Simulation summary

Within PBE, TiRhAl (P3m1, no. 156) (remark: doubtful: differences from other cells or methods may come from unequal k-meshes, smearings or other settings) is found to have a B$_{0}$ of 135 GPa.

NaCu$_{3}$OS (R3m, no. 160) was studied in MACE-MPA-0 (machine-learned potential), where its formation energy per atom equals -0.55 eV/atom.

InGaSeTe (P3m1, no. 156) was studied in PBEsol, where its D(E) averaged from about 0.2 eV below to about 0.2 eV above E$_{F}$ equals 0.311 states/eV per atom and its ⟨v$_{F}$⟩ equals 6.392 10⁵ m/s.

ordered V$_{5}$Sn$_{1.5}$Si$_{1.5}$ (P-62m, no. 189) (with the lattice vectors of V$_{10}$Ge$_{3}$Si$_{3}$) was studied in r2SCAN, where its mean nearest-neighbour (NN) spacing equals 2.404 Å and its average Sn-site bond length (11 nearest neighbors) equals 2.639 Å.

Hf2ZrTiO8 (Pmm2) (-1.5% uniaxial strain along [100]) was studied in PET-OMAD-S (machine-learned potential), where its strain energy equals 2.598 meV per atom and its axial stress under uniaxial loading (tensile positive) equals -3.987 GPa.

Au$_{5}$Ag$_{6}$Sn$_{3}$ (P3m1, no. 156) was studied in SevenNet-0 (machine-learned potential) (remark: without LO-TO splitting), where its highest optical phonon frequency at Γ equals 149 cm^-1.

NbW$_{2}$MoS$_{8}$ (P3m1, no. 156) ((0001) in-plane biaxial strain of -0.5%) was studied in r2SCAN+D3(BJ), where its ε$_{zz}$ (z normal to the (0001) plane) equals 0.164 %.

HfSnO$_{4}$ (Cmmm, no. 65) ((001) in-plane biaxial strain of -0.75%) was studied in PBEsol, where its strain energy equals 1.698 meV per atom and its average in-plane stress (tensile positive) equals -2.649 GPa.

Within PW91, lithiophilite (lithium manganese phosphate) is found to have a formation energy per atom of -2.22 eV/atom.

Within PBE, BaMnPbBi (Imm2) is found to have a D(E) averaged from about 0.2 eV below to about 0.2 eV above E$_{F}$ of 0.642 states/eV per atom, a degree of spin polarisation around E$_{F}$ of -0.46 % and a maximum spin magnetic moment on a single atom of 3.824 μ_B.

Within SevenNet-l3i5 (machine-learned potential), ZnSnPAs (I2$_{1}$2$_{1}$2$_{1}$, no. 24) (uniaxial strain ∥ [001]: -1.5%) is found to have an average volume per atom of 24.6 A^3/atom.

A 2D form of tungsten disulfide was studied in r2SCAN, where its computed E$_{g}$^dir equals 1.925 eV.

rock-salt tantalum carbide (Fm-3m, no. 225) was studied in MS2, where its average volume per atom equals 11.0 A^3/atom. Experimentally, it has a volume of 11.04 Å³/atom (diffraction).

Within GLLB-SC, BiAlO$_{3}$ (R3m, no. 160) ((0001) in-plane biaxial strain of +1.5%) is found to have a m$_{h}$* (harmonic average over directions) of 1.749 mₑ.

Within rigid-ion Morse (force field), stishovite (silica) (P4$_{2}$/mnm, no. 136) is found to have a second-order elastic constant C$_{44}$ of 129.7 GPa, a Poisson's ratio (Voigt–Reuss–Hill average) of 0.290, a longitudinal sound velocity v$_{l}$ (polycrystalline) of 11.10 km/s, a polycrystalline transverse sound velocity of 6.029 km/s and a Debye temperature from elastic constants of 986.9 K. When it is measured, the C44 is 252 GPa (stishovite (rutile structure), 298 K), the Poisson's ratio is 0.217 (single crystal, Hill average of measured single-crystal constants), the longitudinal speed of sound is 11.9 km/s (stishovite), the transverse speed of sound is 7.16 km/s (stishovite, 300 K) and the Debye temperature is 1217 K (stishovite, 298 K, from elastic constants, from room-temperature elastic moduli).

Within r2SCAN, CaMgHf2P4 (P4/mmm) is found to have a B$_{0}$ of 103 GPa.

Na$_{6}$AsPO$_{8}$ (P23, no. 195) (at a pressure of 2.5 GPa) was studied in r2SCAN (remark: doubtful), where its m$_{h}$* (harmonic average over directions) equals 4.536 mₑ.

A sheet of Pt3Te2 (-1% biaxial strain in its plane) was studied in PBE, where its frequency of the lowest Γ-point optical mode (negative values denote imaginary frequencies) equals 23.45 cm^-1.

Pt2Sb (P4/nmm) was studied in SevenNet-l3i5 (machine-learned potential), where its average volume per atom equals 18.7 A^3/atom.

TlRbSn$_{2}$I$_{6}$ (P4/mmm, no. 123) was studied in PET-OMat-S (machine-learned potential), where its frequency of the lowest Γ-point optical mode (negative values denote imaginary frequencies) equals -33.80 cm^-1.

ordered Ge$_{0.75}$Si$_{0.25}$ (P-6m2, no. 187) (+2% strain along [0001], no Poisson relaxation) was studied in LDA, where its strain energy equals 4.711 meV per atom and its axial stress under uniaxial loading (tensile positive) equals 3.500 GPa.

Within HSE06@PBE, AlB2N3 (Cmcm) is found to have a computed E$_{g}$^dir of 4.114 eV.

Within PBE+D3(BJ), InSn (P6$_{3}$/mmc, no. 194) ((11-20)-plane biaxial strain: +1%, cell clamped out of plane) is found to have a strain energy of 1.713 meV per atom and an average in-plane stress (tensile positive) of 0.893 GPa.

Within LDA, ordered Mg$_{0.5}$Zn$_{0.5}$Se (P3m1, no. 156) is found to have a B$_{0}$ of 59 GPa.

Al$_{3}$BSb$_{2}$As$_{2}$ (Pmm2, no. 25) was studied in r2SCAN (remark: doubtful: it includes the strain energy of another functional's geometry), where its formation energy per atom equals -0.13 eV/atom.

Within HSE06, calcite-type indium borate is found to have a computed band gap E$_{g}$ of 4.73 eV. In experiments on it, the band gap is 5.3 eV (calcite type, powder).

Within LDA, Sr2HfZrO6 (I4/m) is found to have an average volume per atom of 13.3 A^3/atom.

W$_{3}$Mn$_{3}$B$_{4}$ (Amm2, no. 38) was studied in MACE-MPA-0 (machine-learned potential), where its formation energy per atom equals -0.42 eV/atom.

YGaN$_{2}$ (P3m1, no. 156) was studied in PBEsol, where its computed band gap E$_{g}$ equals 0.92 eV.

Within r2SCAN, Sr$_{3}$HfTi$_{2}$O$_{9}$ (P-3m1, no. 164) (remark: doubtful) is found to have a m$_{h}$* (harmonic average over directions) of 1.193 mₑ.

Na$_{5}$CoSO$_{2}$ (P4/mmm, no. 123) ((001) in-plane biaxial strain of -1.5%) was studied in PBE, where its maximum spin magnetic moment on a single atom equals 1.760 μ_B, its strain energy equals 2.084 meV per atom and its average in-plane stress (tensile positive) equals -1.100 GPa.

Within MACE-MPA-0 (machine-learned potential), Ba2ZrSnO6 (Fm-3m) is found to have an average volume per atom of 15.0 A^3/atom.